Computed values

* frankdicksonite (barium difluoride), CaF2-type starting structure: N12-SX calculated band gap 8.87 eV [experimental value: band gap = 10.59 eV]
* LiYRhP (#216): DFT-LDA formation energy -0.84 eV/atom
* Pt<sub>5</sub>S<sub>3</sub>Se<sub>5</sub>Te<sub>2</sub> (#156): DFT-LDA density of states within about 0.4 eV of the Fermi level 0.302 states/eV per atom
* Pd<sub>9</sub>InSb<sub>2</sub> (#164), under +4.5% shear between [0001] and [1-100]: HSE06 hybrid DFT density of states within about 0.4 eV of the Fermi level 0.260 states/eV per atom, energy relative to the unstrained cell 4.842 meV/atom, shear stress 2.043 GPa
* tetragonal lanthanum orthovanadate, under 1.5 GPa: r2SCAN meta-GGA (remark: without LO-TO splitting) highest zone-center phonon 893 cm-1 [experimental value: LaVO4 (P21/c) at ambient pressure: highest zone-centre phonon = 882 cm⁻¹ (single crystal, polarized Raman)]
* Li<sub>2</sub>MgGa (#225): PET-OMAD-S (machine-learned potential) bulk modulus 34 GPa
* Cs<sub>2</sub>La<sub>2</sub>ZnCdTe<sub>6</sub> (#38): WC (remark: doubtful: it includes the strain energy of another functional's geometry) formation energy -1.13 eV/atom
* RbK2LaCl6 (R3): HSE06+BSE (remark: doubtful) binding energy of the lowest direct exciton 2.358 eV, energy of the lowest bright exciton 5.077 eV, refractive index at 589 nm with excitons 1.693
* aluminium monotelluride (AlTe) (#166), (0001)-plane biaxial strain: -0.75%: DFT-LDA calculated smallest direct gap 1.495 eV
* Cs2Cd2SPo2 (C2/m), +1% uniaxial strain along [001]: r2SCAN meta-GGA calculated band gap 1.46 eV
* Pd<sub>2</sub>RhAl (#123): r²SCAN-L volume 14.5 Å³/atom
* Ta<sub>2</sub>CSb (#194): SevenNet-0 (machine-learned potential) formation energy -0.40 eV/atom
* Rb<sub>2</sub>SCl<sub>6</sub> (#225), [111] axis strained by +1%, remaining dimensions unchanged: TASK calculated smallest direct gap 2.873 eV
* KB<sub>3</sub>S<sub>5</sub> (#1), [010] axis strained by +2.4%, remaining dimensions unchanged: DFT (PBEsol) calculated smallest direct gap 2.512 eV
* CsLiZnSe<sub>2</sub> (#119): PET-OMat-S (machine-learned potential) volume 26.8 Å³/atom
* Rb<sub>2</sub>CuF<sub>5</sub> (#123): DFT (PBEsol) (remark: not the ground state; doubtful) volume 18.1 Å³/atom